{"compound": "cubic perovskite BaMoO3", "space_group": "Pm-3m", "method": "GGA-PBEsol", "volume [Å³/atom]": 12.9}
{"compound": "RbAuC2N2", "space_group": "R-3", "system": "(0001) biaxial strain, ε = -1.6%", "measured": "unstrained RbAuC2N2 (C2/c): volume = 22.07 Å³/atom (diffraction)", "method": "PET-OMat-S (machine-learned potential)", "volume [Å³/atom]": 27.0}
{"compound": "YScTa2O8", "space_group": "P2", "method": "SevenNet-l3i5 (machine-learned potential)", "volume [Å³/atom]": 12.6}
{"compound": "In5AlN6", "space_group": "P31m", "method": "GFN1-xTB (tight binding)", "volume [Å³/atom]": 16.5}
{"compound": "MoFe2Al", "space_group": "I4/mmm", "system": "(001) biaxial strain, ε = -1.5%", "method": "EAM (force field)", "volume [Å³/atom]": 13.5}
{"compound": "PtAu", "space_group": "P-6m2", "system": "under uniaxial strain of +0.5% in the [0001] direction", "method": "EAM (force field)", "volume [Å³/atom]": 16.1}
{"compound": "h-BN", "space_group": "P63/mmc", "system": "-1.6% uniaxial strain along [11-20]", "measured": "unstrained BN (P63/mmc): volume = 9.04 Å³/atom (diffraction)", "method": "GFN1-xTB (tight binding)", "volume [Å³/atom]": 9.1}
{"compound": "SrFeO2", "space_group": "P4/mmm", "measured": "volume = 13.84 Å³/atom (diffraction)", "method": "CHGNet 0.3.0 (machine-learned potential)", "volume [Å³/atom]": 14.4}